First-principles data

At the r2SCAN+rVV10 level, MoCo3 [Pm-3m] shows a volume of 11 Å³ per atom. Experimentally, MoCo3 (P63/mmc) has a volume of 11.69 Å³/atom (diffraction).

At the rVV10 level, Hf2ZrSSe5 [Cm] shows a volume of 25 Å³ per atom.

According to HSE06+D3(BJ), Nb3Te2 [I4/mmm] has a volume of 20 Å³ per atom.

According to r2SCAN, MnCdZnO3 [P-3m1] (remark: not the ground state) has a volume of 11 Å³ per atom.

According to HSE06, PbLa2TiO6 [R-3] has a volume of 15 Å³ per atom.

According to HSE06, ordered Hf0.5Zr1.5N2Se [Cm] has a volume of 15 Å³ per atom.

At the PBEsol level, Ti2Sn [P63/mmc] (-3% biaxial strain in the (0001) plane) shows a volume of 17 Å³ per atom. Experimentally, unstrained Ti2Sn (P63/mmc) has a volume of 17.81 Å³/atom (diffraction).

At the PBEsol level, Y6AlGaSe4 [C2/m] (+1% biaxial strain in the (001) plane) shows a volume of 24 Å³ per atom.

According to PBEsol, Sr6HfO8 [Fm-3m] has a volume of 17 Å³ per atom.

At the rVV10 level, Zr2SSe2Te [Pm] shows a volume of 27 Å³ per atom.

At the HSE06 level, Hf4PdIn [P2/m] shows a volume of 21 Å³ per atom.

At the PBEsol level, CaIn2Bi [C2/m] shows a volume of 27 Å³ per atom.

At the vdW-DF3-opt1 level, ordered Ga0.5In0.5Bi [R3m] shows a volume of 35 Å³ per atom.

At the PBEsol level, Ca2Fe2Ge2C [C2/m] shows a volume of 16 Å³ per atom.

According to HSE06, Ca2RuIrGaSi [Pmm2] has a volume of 21 Å³ per atom.

At the PBEsol level, SrSnO3 [Cmcm] shows a volume of 13 Å³ per atom. Measurements on SrSnO3 (Pnma) find a volume of 13.13 Å³/atom (diffraction).

According to HISS, ordered In0.8Ga0.2As0.2Sb0.8 [R3m] (at a pressure of 4.5 GPa) has a volume of 30 Å³ per atom.

At the mBEEF level, BaBe2Sb2 [I4/mmm] shows a volume of 24 Å³ per atom.

According to LDA, MgHgZnSe3 [P3m1] (-3% (11-20) biaxial strain) has a volume of 24 Å³ per atom.

At the HISS level, AcCuF6 [C2/m] (at a pressure of 10 GPa) shows a volume of 12 Å³ per atom.

According to r2SCAN, Ag2ZnGeS2Te2 [Fmm2] has a volume of 26 Å³ per atom.

At the PET-OMat-S (machine-learned potential) level, MoN2 [P63/mmc] (uniaxial strain ε = +0.8% along [1-100]) shows a volume of 10 Å³ per atom.

According to MACE-MPA-0 (machine-learned potential), cubic spinel CdIn2O4 (+1.2% (111) biaxial strain) has a volume of 15 Å³ per atom. As measured, unstrained CdIn2O4 (Fd-3m) has a volume of 13.75 Å³/atom (diffraction).

At the HSE06 level, Mg2HgSn [Fm-3m] shows a volume of 23 Å³ per atom.